Simulation summary

Crystal, Space group, Method, Remark, Computed band gap [eV], lab value
PbZrF6, C2/m, DFT (r2SCAN), -, 5.58, -
monoclinic Cu2GeS3, -, HSE06+D3, -, 1.51, band gap 1.59 eV (exciton photoluminescence)
alpha-AgGaO2, No. 166, DD-r2SCANH with spin-orbit coupling, -, 2.51, "band gap 2.5 eV (3-layer polytype, powder, diffuse reflectance)"
CaHgO2, No. 166, hybrid DFT (HSE06), -, 3.84, -
YOCl, R-3m, DD-r2SCANH with spin-orbit coupling, -, 7.35, -
SrO2, No. 139, hybrid DFT (HSE06), -, 4.68, -
PbAs2O6, No. 162, hybrid DFT (HSE06), -, 3.84, -
MgPd2In2Sn, No. 160, DFT (r2SCAN), -, 0.00, -
Cs3Er2Cl9, R-3c, hybrid DFT (HSE06), 4f levels left out, 6.33, -
monoclinic Y2O3, No. 12, hybrid DFT (HSE06), -, 5.61, Y2O3 (Ia-3): band gap 5.5 eV
ErFe2Si2, No. 139, DFT (r2SCAN), 4f levels left out, 0.00, -
K2NaInO3, Cmme, DFT (r2SCAN), -, 2.25, -
orthorhombic perovskite LaScO3, -, DD-r2SCANH with spin-orbit coupling, -, 6.64, band gap 6.0 eV (onset of optical conductivity)
BiScGeTe4, No. 160, r2SCAN+rVV10, -, 0.89, -
AcZn3P3, Pnma, hybrid DFT (HSE06), -, 0.68, -
SmGa2Al2, No. 139, DFT (r2SCAN), 4f levels left out, 0.00, -